{"formula": "Ba2BiTaO6", "sg": "R-3", "case": "at 10 GPa", "xc": "HSE06", "theoretical energy gap [eV]": 3.39, "experiment": "Ba2BiTaO6 (R-3): band gap 3.2 eV (film, 40 nm, optical absorption)"}